Hf₃Ta₂N₄ in P6₃/mmc, #194; r²SCAN; atomic volume: 12.2 Å^3/atom
LiSnN in P63mc; optB86b-vdW; atomic volume: 15.1 Å^3/atom
Ba2Lu2S5 in Amm2; r2SCAN+rVV10; atomic volume: 26.5 Å^3/atom
HSi₂O₃Cl in R3, #146; optB86b-vdW; atomic volume: 17.2 Å^3/atom
LiPdTl2Bi2 in F222; PBE; atomic volume: 24.8 Å^3/atom
Cs₂FeCrS₄ in Imm2, #44; r²SCAN; atomic volume: 29.9 Å^3/atom
H-phase Ti₂CS; PBE; atomic volume: 12.5 Å^3/atom [experiment: volume = 12.49 Å³/atom (diffraction)]
CsMn₄AsSe₃ in Amm2, #38; HSE06; atomic volume: 32.0 Å^3/atom
SrY₄Ge₃ in P-6c2, #188; r²SCAN; atomic volume: 26.5 Å^3/atom
Ti₃FeCo₂ in P-3m1, #164; r²SCAN; atomic volume: 13.3 Å^3/atom
NaClF₂ in R-3m, #166; r2SCAN+rVV10; atomic volume: 16.4 Å^3/atom
MgThF₆ in Fm-3m, #225; PBE0; atomic volume: 18.8 Å^3/atom
CsBrF in I4/mmm; r2SCAN+rVV10; atomic volume: 29.8 Å^3/atom
KAuI3 in P21/c, no spin; r2SCAN+rVV10; atomic volume: 37.8 Å^3/atom [experiment: KAuI3 (P21/c): volume = 39.01 Å³/atom (diffraction)]
MnBrCl in P2₁2₁2₁, #19; r2SCAN+U+rVV10; atomic volume: 24.3 Å^3/atom
WRe₂OsN in P6₃mc, #186; r²SCAN; atomic volume: 12.8 Å^3/atom
GdScWO₆ in P321, #150; r2SCAN+U; atomic volume: 12.7 Å^3/atom
Sc₂Al in I4/mmm, #139; r²SCAN; atomic volume: 21.3 Å^3/atom
EuZn in Pm-3m, #221; PBE; atomic volume: 26.1 Å^3/atom [experiment: volume = 27.61 Å³/atom (diffraction)]
Lu₂Po₂Te in R-3m, #166; HSE06+D3; atomic volume: 32.3 Å^3/atom
TiCuAl in Cmcm, #63; r²SCAN; atomic volume: 14.4 Å^3/atom
Mg₂Sn₅ in I-4m2, #119; r²SCAN; atomic volume: 31.9 Å^3/atom
Cs₂LiCeBr₆ elpasolite; r2SCAN+U; atomic volume: 35.8 Å^3/atom
KNp₂Se₆ in Immm, #71; r²SCAN; atomic volume: 28.7 Å^3/atom [experiment: volume = 26.72 Å³/atom (296 K, diffraction)]